Formula  Space group  Case  Theory  Remark  Formation energy from the elements [eV per atom]  experiment
ScHfCo2  Fm-3m  -  PET-OMat-S (machine-learned potential)  -  -0.4  -
monoclinic NaOH  P21/m  -  r2SCAN  -  -1.4  NaOH (α, Cmcm): formation enthalpy -426.6 kJ/mol (298 K)
GaAlNP  Pmc21  -  rSCAN  doubtful: it includes the strain energy of another functional's geometry  -0.7  -
SnSeS  -  sheet  PBEsol  -  -0.4  -
Sb6Te5Se  P3m1  -  PBE+D3(BJ)  -  -0.1  -
HfTiO4  Pc  -  MACE-MPA-0 (machine-learned potential)  -  -3.4  HfTiO4 (orthorhombic alpha-PbO2 type, disordered, Pbcn): formation enthalpy -2034 kJ/mol (powder, 298 K, oxide-melt solution calorimetry with tabulated oxide enthalpies)
MgZnCd4O6  Cm  -  PBEsol  -  -1.4  -
Nb2WMoS8  P3m1  -  PBE+D3(BJ)  -  -1.1  -
rhombohedral LaGaO3  R-3c  -  LDA  -  -3.0  -
zinc blende SnGe  -  -  LDA  -  0.0  -
wurtzite InSb  -  -  MACE-MPA-0 (machine-learned potential)  -  -0.1  InSb (ZnS type, F-43m): formation enthalpy -30.7 kJ/mol, or -0.159 eV/atom (298 K)
MgZn4CdO6  C2  -  revPBE+D3(BJ)  doubtful: it includes the strain energy of another functional's geometry  -1.5  -
RbNaBeF4  P63  -  PBEsol  -  -3.0  -
CdZrO3  R32  -  PW91  doubtful: it includes the strain energy of another functional's geometry  -2.4  -
vacancy-ordered double perovskite Cs2SnBr6  Fm-3m  -  PBEsol  -  -1.4  -
SrZrAl2Ge2  Imm2  -  BLYP  doubtful: it includes the strain energy of another functional's geometry  -0.3  -
MoW3Se2Te6  -  sheet  r2SCAN  doubtful: it includes the strain energy of another functional's geometry  -0.2  -
Ga3AlN4  Cm  -  PBE  doubtful: it includes the strain energy of another functional's geometry  -0.7  -
Ba3Sr  Fm-3m  -  PBE+D3(BJ)  doubtful: it includes the strain energy of another functional's geometry  0.0  -
HfZrBr8  P2  -  rVV10  doubtful: it includes the strain energy of another functional's geometry  -1.7  -
CsRbCl2  P-3m1  -  PW91  doubtful: it includes the strain energy of another functional's geometry  -2.0  -
Sb4SSe3Te2  Cm  -  rev-vdW-DF2  -  -0.2  -
TaWMo2P4  Amm2  -  MS2  doubtful: it includes the strain energy of another functional's geometry  -0.6  -
RuPt3  Imm2  -  r2SCAN  doubtful: it includes the strain energy of another functional's geometry  0.1  -